HfGeO4 (I41/a) / RPBE / calculated band gap E_g: 4.0 eV
antifluorite Be2B (Fm-3m) / PBEsol, Reuss's bound at 300 K, on the crystal relaxed again in that / incompressibility: 140 GPa [measured: bulk modulus = 126 GPa (ceramic, ultrasonic velocity)]
Co3O4 (Fd-3m) / vdW-DF3-opt2 / Co spin magnetic moment m_s: 2.08 Bohr magnetons [measured: ordered moment = 3.4 μB (spinel, for Co, neutron diffraction)]
cubic cadmium selenide (F-43m) / B3LYP / rigidity modulus μ of the isotropic aggregate: 17.0 GPa / aggregate Young's modulus: 45.2 GPa / effective isotropic Poisson ratio: 0.333 / C11: 58.5 GPa / C12: 38.3 GPa / C13: 38.3 GPa [measured: CdSe (F-43m): Young's modulus = 53 GPa (film, on GaSb (211)B substrate, nanoindentation); CdSe (P63mc): shear modulus = 15.3 GPa, Poisson's ratio = 0.37]
cubic KI (potassium iodide) (Fm-3m) / SCAN / incompressibility: 13 GPa [measured: bulk modulus = 11.7 GPa]
cubic spinel cadmium chromite / GGA-PBE / mean atomic volume: 12 Å³ per atom [measured: volume = 11.34 Å³/atom (diffraction)]
tetragonal CsInCl3 (cesium indium chloride) (I4/m) / HSE / calculated band gap E_g: 3.0 eV [measured: optical gap = 3.0 eV (charge-ordered distorted double perovskite, 300 K, optical absorbance)]
natalyite (VNaSi2O6) / vdW-DF-cx / mean atomic volume: 11 Å³ per atom [measured: volume = 10.67 Å³/atom (296 K, diffraction)]